formula	functional	average volume per atom [Å³/atom]	experiment
cubic Li<sub>3</sub>Sb	PET-OMAD-S (machine-learned potential)	17	volume = 17.64 Å³/atom (diffraction)